formula; symmetry; case; theory; remark; volume per atom [Å³/atom]; lab value
HfW2TiSi4; Pmm2; P = 10 GPa; MACE-MPA-0 (machine-learned potential); -; 14.6; -
tellurium; Pm-3m; -3.6% (001) biaxial strain; DFT (PBEsol); -; 29.9; unstrained Te (P3121): volume 33.99 Å³/atom (diffraction)
Li2AgNbO4; P-6m2; -; DFT (PBEsol); -; 12.7; -
sellaite (magnesium fluoride); -; -3.6% (001) biaxial strain; PET-OMAD-S+D3(BJ) (machine-learned potential); -; 10.3; unstrained MgF2 (P42/mnm): volume 10.73 Å³/atom (diffraction)
titania; P42/nmc; P = 4 GPa; LAK; -; 9.9; TiO2 (P42/mnm) at ambient pressure: volume 10.40 Å³/atom (diffraction)
Si2CGe; R3m; uniaxially strained by +3% along [0001]; r2SCAN+rVV10; -; 15.1; -
Pt3PdGeSi3; Pm; P = 16 GPa; optB88-vdW; -; 14.7; -
SnSi3C2Ge2; Cm; -0.5% biaxial strain in the (010) plane; PET-OMAD-S (machine-learned potential); -; 15.7; -
TaZr2CGe2; P3m1; -; PET-OMAD-S (machine-learned potential); -; 18.8; -
zirconium germanate; I41/a; -1.2% (110) biaxial strain; PET-MAD-S 1.6 (machine-learned potential); -; 10.3; unstrained ZrGeO4 (I41/a): volume 10.41 Å³/atom (diffraction)
MgZnGe2O6; Pmc21; -; SevenNet-l3i5+D3(BJ) (machine-learned potential); -; 9.4; -
MgLa2TiO6; P4/mmm; -; SevenNet-l3i5 (machine-learned potential); -; 12.2; MgLa2TiO6 (P21/c): volume 12.10 Å³/atom (diffraction)
tetragonal zinc difluoride; -; -; DFT (PBEsol); -; 11.6; volume 11.55 Å³/atom (diffraction)
TiSnS4; Pc; -1.2% biaxial strain in the (001) plane; PET-OMat-S (machine-learned potential); doubtful: it relaxed to a cell whose proportions differ from the given one's by over 8%; 21.1; -
alpha-manganese dioxide; -; treated as non-magnetic; DFT (PBE); -; 11.0; MnO2 (I4/m): volume 11.43 Å³/atom (diffraction)
rock-salt scandium mononitride; Fm-3m; P = 15 GPa; DFT-LDA; -; 10.2; ScN (Fm-3m) at ambient pressure: volume 10.94 Å³/atom (diffraction)